Experimentally, S2As2O9 (P21/c) at ambient pressure has a volume of 14.13 Å³/atom (diffraction). Calculations on S2As2O9 (P21/c) (at 1.5 GPa) with rVV10 yield a volume per atom of 13.1 Å3/atom. Calculations on rhombohedral Ag6Cu (No. 166) (pressure: 10 GPa) with PET-MAD-S 1.6 (machine-learned potential) yield a volume per atom of 15.3 Å3/atom. Calculations on monoclinic Fe3Mo2Ni4 (No. 12) with PBEsol yield a volume per atom of 11.4 Å3/atom. Calculations on delta-Ni2Al3 (P-3m1) with PBEsol yield a volume per atom of 13.5 Å3/atom. With vdW-DF2, we obtain for cubic AlLaMgY (No. 216) a volume per atom of 28.2 Å3/atom. With PBEsol, we obtain for orthorhombic AsNa2PSi (No. 46) a volume per atom of 22.7 Å3/atom. Calculations on tetragonal Co4Ga2MgTa (No. 123) (uniaxial strain ε = +1.5% along [110]) with r2SCAN yield a volume per atom of 12.6 Å3/atom. With r2SCAN+rVV10, we obtain for triclinic C8H26Al2N4 (No. 2) a volume per atom of 8.1 Å3/atom. With PBEsol, we obtain for tetragonal Ge3Sn (No. 122) a volume per atom of 25.5 Å3/atom. Calculations on orthorhombic O4S3Y4 (No. 38) (pressure: 4.5 GPa) with r2SCAN yield a volume per atom of 16.2 Å3/atom. With PBEsol, we obtain for Ru2Ir9Co (P4/mmm) (-1% biaxial strain in the (100) plane) a volume per atom of 13.5 Å3/atom. Calculations on monoclinic HInS (No. 6) (uniaxial strain ε = -2% along [001]) with PET-MAD-S 1.6+D3(BJ) (machine-learned potential) yield a volume per atom of 21.5 Å3/atom. With r2SCAN, we obtain for tetragonal Nb3Ni5Ti2 (No. 123) a volume per atom of 13.8 Å3/atom. Calculations on BiSbSe3 (P-1) with r2SCAN yield a volume per atom of 31.1 Å3/atom. Calculations on hexagonal SeTeW (No. 186) with r2SCAN+D3(BJ) yield a volume per atom of 22.8 Å3/atom. With PBEsol, we obtain for HfCuIr2Co2Al2 (P-4m2) a volume per atom of 13.2 Å3/atom. Calculations on monoclinic AsS2 (No. 12) with rev-vdW-DF2 yield a volume per atom of 20.7 Å3/atom. Calculations on orthorhombic O4PdPtRb2 (No. 38) (ε_biax = +2.4% in the (100) plane) with PBEsol yield a volume per atom of 22.3 Å3/atom. Experimentally, unstrained Co2Np (Fd-3m) has a volume of 14.56 Å³/atom (diffraction). With PBEsol, we obtain for cubic Co2Np (No. 227) (ε_biax = +2.25% in the (001) plane) a volume per atom of 13.2 Å3/atom. With HSE06, we obtain for BaFe2Ga5 (Immm) a volume per atom of 20.0 Å3/atom. Calculations on tetragonal Cu6InV (No. 123) with MACE-MPA-0 (machine-learned potential) (remark: not the ground state) yield a volume per atom of 13.5 Å3/atom. With r2SCAN+SOC, we obtain for orthorhombic CaInPtSn (No. 36) (pressure: 2 GPa) a volume per atom of 22.0 Å3/atom. In experiments on unstrained Au5Sn (R32), the volume is 17.88 Å³/atom (diffraction). Calculations on ζ′-Au5Sn (ε_biax = -1.5% in the (0001) plane) with r2SCAN yield a volume per atom of 18.2 Å3/atom. Measurements on unstrained C14H10N4O4 (P-1) find a volume of 10.53 Å³/atom (298 K, diffraction). Calculations on triclinic C14H10N4O4 (No. 2) (uniaxial strain ε = -1.6% along [100]) with r2SCAN+D3(BJ) yield a volume per atom of 10.0 Å3/atom. Calculations on tetragonal SSc5Ta4 (No. 139) with HSE06 yield a volume per atom of 21.1 Å3/atom. In the lab, UHg2 (P6/mmm) shows a volume of 23.00 Å³/atom (diffraction). With r2SCAN, we obtain for UHg2 (P6/mmm) a volume per atom of 23.2 Å3/atom. Calculations on cubic Fe7InN2 (No. 225) (ε_biax = -0.75% in the (001) plane) with PET-OMat-S (machine-learned potential) yield a volume per atom of 11.2 Å3/atom. Calculations on tetragonal BiGaHf2Ni2 (No. 115) with r2SCAN yield a volume per atom of 18.2 Å3/atom. Calculations on triclinic Al7As2N3Sb2 (No. 1) with SevenNet-l3i5 (machine-learned potential) yield a volume per atom of 17.7 Å3/atom. Calculations on InGa2NAs2 (Imm2) with r2SCAN yield a volume per atom of 20.0 Å3/atom. With PET-OMat-S (machine-learned potential), we obtain for Mg2HgSe2Te (Cm) a volume per atom of 30.4 Å3/atom. In experiments on unstrained Li3N (P6/mmm), the volume is 11.36 Å³/atom (diffraction). With PET-OMat-S (machine-learned potential), we obtain for hexagonal Li3N (lithium nitride) (No. 191) (ε_biax = +1.2% in the (0001) plane) a volume per atom of 11.3 Å3/atom.